DFT results

CdTe (P4/nmm); r2SCAN+rVV10; heat of formation -0.41 eV atom⁻¹; vs lab value: CdTe (F-43m): formation enthalpy = -92.47 kJ/mol
SrHgTl (P63mc); r²SCAN; cell volume per atom 29.8 Å3/atom
LuHfTaO6 (Cm); r2SCANh; calculated minimum direct band gap 4.99 eV; theoretical density 10.09 g/cc; energy relative to competing phases 97 meV/atom
LiBO2 (C222); HSE; heat of formation -2.40 eV atom⁻¹; vs lab value: LiBO2 (P21/c): formation enthalpy = -1032.2 kJ/mol (298.15 K)
Ag2Fe4Se2S5 (C2); r²SCAN; calculated minimum direct band gap 0.88 eV
BaBe2N2 (Pmc21); r2SCAN+rVV10; theoretical density 4.37 g/cc; energy relative to competing phases 285 meV/atom; cohesive energy per atom 4.83 eV atom⁻¹
LiMnGaAs2 (P-4m2); r²SCAN; net spin moment 0.00 Bohr magnetons per atom
zincblende AgI; HSEsol; cell volume per atom 34.3 Å3/atom; vs lab value: volume = 34.31 Å³/atom (diffraction)
SmPdCd (P-62m); r²SCAN; theoretical density 9.16 g/cc; energy relative to competing phases -11 meV/atom; density of states at the Fermi level 0.66 per eV per atom
LaAuSn (P-6m2); r²SCAN; net spin moment 0.00 Bohr magnetons per atom
CaCeS2 (R-3m); GGA-PBE; largest site-resolved magnetic moment 1.04 μB; magnetisation μ_0M 0.00 T; absolute spin polarisation at the Fermi level 0.0 %; energy of the lowest non-ferromagnetic order relative to the ferromagnetic state 0.0 meV per magnetic atom
Y2HfO5 (Cm); HSE; calculated minimum direct band gap 4.73 eV; theoretical density 6.78 g/cc; energy relative to competing phases 157 meV/atom
GdPd2Ga (Pnma); r²SCAN; bulk modulus B_0 115 GPa
Ag2PdBr6 (C2); HSE; calculated energy band gap 0.62 eV
Li3Rh4B4 (P-1); r²SCAN; heat of formation -0.43 eV atom⁻¹
Cs2Cr3ThO12 (R3); GGA-PBEsol; theoretical density 4.58 g/cc
LaNiZn (P-62m); r²SCAN; cell volume per atom 19.7 Å3/atom
Ti2Nb4Al4C9 (R-3m); r²SCAN; theoretical density 5.42 g/cc; energy relative to competing phases 52 meV/atom; cohesive energy per atom 6.73 eV atom⁻¹; density of states at the Fermi level 0.25 per eV per atom
Cs2NbOF5 (I4mm); r2SCAN+rVV10; theoretical density 4.21 g/cc; energy relative to competing phases 17 meV/atom; cohesive energy per atom 5.02 eV atom⁻¹
KPdI3 (P2/m); r²SCAN; cell volume per atom 44.3 Å3/atom
Li5AgS3 (Imm2); G₀W₀@r2SCAN, before the exciton; one-shot GW bandgap before subtracting the exciton binding energy 4.23 eV
Mg3AlN3 (P2/m); diffusion Monte Carlo on cohesion (with LDA's fixed nodes, against r2SCAN); DMC correction to E_coh -0.09 eV atom⁻¹
BaP3 (P21/c); a fit to the RPA's screening (on r2SCAN's bands); range-separation parameter 1.23 Å⁻¹
KTl2BSe3 (P21/m); r²SCAN; cell volume per atom 28.8 Å3/atom